Calculated properties

DFT-r2SCAN predicts that ordered Mg0.25Zn0.75Se0.5S0.25Te0.25 in Cm has a hole eff. mass (directional harmonic avg.) of 0.358 m_e. evGW0@r2SCAN predicts that Li2TlGaS4 in I-4 (cell parameters taken from Li2TlGaSe4) has a calculated smallest valence-to-conduction band gap at the same k-point of 3.051 eV. Experimentally, unstrained MnNi3 (Cu3Au(L1_2) type, ordered, Pm-3m) has a saturation moment per atom of 1.1 μB (extrapolated to 0 K, highest reported value). optB88-vdW gives L12 MnNi3 in Pm-3m (+1.6% biaxial strain in the (001) plane) a net magnetization of 1.20 μB/atom. DFT-HSE06 gives Ag2HgSiS2Se2 in Fmm2 (remark: without LO-TO splitting) a highest-frequency Γ mode without LO–TO splitting of 488 cm^-1. MVS gives Si5C in P-6m2 ([1-100] axis strained uniaxially by -1%) a N(E) within ~0.4 eV of E_F of 0.094 states/eV per atom. optB88-vdW gives SnTe in R-3m (+0.75% equibiaxial strain in (0001)) a strain energy per atom of 0.729 meV atom⁻¹ and a half-trace of the in-plane stress tensor (compression negative) of 0.430 GPa. Measurements on unstrained ZnO (P63mc) find a band gap of 3.37 eV (powder, 10 K, photoluminescence). DD-r2SCANH gives wurtzite ZnO in P63mc (-0.8% equibiaxial strain in (10-10)) a calculated band gap E_g of 2.82 eV. MACE-MPA-0 (machine-learned potential) predicts that Na2AcBiSe4 in P2/m has a lowest optical phonon frequency at Γ (imaginary shown as negative) of 24.91 cm^-1. PET-OMAD-S (machine-learned potential) gives ordered Mg0.4Cd0.2Zn0.4S in I-4m2 a B_0 of 64 GPa. rVV10 gives Al2PbBr6 in R3 a ΔE_f of -1.20 eV/atom. MACE-MPA-0 (machine-learned potential) predicts that Hf3VC2N2 in P4mm has an average volume per atom of 11.5 Å³/atom. DFT-PBEsol gives ordered CdS0.2Te0.2Se0.6 in P1 an electron effective mass m* of 0.06 m_e. DFT-PBEsol predicts that CaTi2Ir3 in P4/mmm has a lowest optical phonon frequency at Γ (imaginary shown as negative) of 64.85 cm^-1. PET-OMat-S (machine-learned potential) predicts that CsGeAs in P3m1 has a modulus of rigidity (Hill average) of 7.74 GPa, an isotropic Young's modulus in the Voigt–Reuss–Hill (VRH) scheme of 21.02 GPa, an elastic stiffness constant C11 of 39.95 GPa, an elastic stiffness constant C12 of 16.77 GPa, an elastic stiffness constant C13 of 17.10 GPa and an elastic stiffness constant C33 of 40.87 GPa. HSEsol+SOC predicts that ScTiP in P4/nmm has a calculated band gap E_g of 0.00 eV. DFT-HSE06 gives ordered Sn0.25Si0.75 in Pmma ([001] axis strained uniaxially by -1%) a N(E) within ~0.2 eV of E_F of 0.053 states/eV per atom.